First-principles data

In experiments on ZrCl2 (phase not stated), the formation enthalpy is -502 kJ/mol (298.15 K). At the revPBE+D3 level, 3R-zirconium(II) chloride (R3m) shows a ΔEf of -1.81 eV atom⁻¹. Experimentally, LiGaTe2 (I-42d) has a band gap of 2.31 eV (chalcopyrite). At the r2SCAN+D4 level, chalcopyrite lithium gallium ditelluride (I-42d) shows a calculated band-gap energy of 2.06 eV. Experiment gives SnS2 (P-3m1) a = 3.65, c = 5.9 Å (1T layered). At the HSE06+D3 level, 2H-stannic sulfide shows a lattice constant a of 3.629 angstrom and a lattice constant c of 5.729 angstrom. According to GGA-PBE, MgS (F-43m) has a calculated Eg (direct) of 3.36 eV. As measured, TiNi (Pm-3m) has a Young's modulus of 83 GPa (austenite, approximate value), a Poisson's ratio of 0.33 (austenite, typical value for wire), a C11 of 180 GPa (B2) and a C12 of 150 GPa (B2). As measured, TiNi (phase not stated) has a shear modulus of 27 GPa (parent (austenite) phase). According to GGA-PBE, B2 titanium nickelide has an orientation-averaged shear modulus G of 29.9 GPa, an orientation-averaged Young's modulus of 84.6 GPa, an aggregate Poisson's ratio of 0.412, a c11 of 180 GPa, a c12 of 151 GPa and a c13 of 151 GPa. In the lab, RbBr (Fm-3m) shows a highest zone-centre phonon of 88 cm⁻¹ (film, far-infrared transmission). At the PET-OMat, harmonic, on a structure that the potential relaxed and DFT didn't level, B1 rubidium bromide (remark: without LO-TO splitting) shows a top zone-centre optical mode of 76 cm-1. According to RPBE, Mn3O4 (manganomanganic oxide) (I41/amd) has a calculated band-gap energy of 1.02 eV. Experimentally, BeTe (F-43m) has a refractive index of 2.65 (at 589 nm). According to revPBE+D3, B3 beryllium telluride (remark: of the electrons alone, at long wavelengths) has a n of 2.74 and a double refraction of 0.000.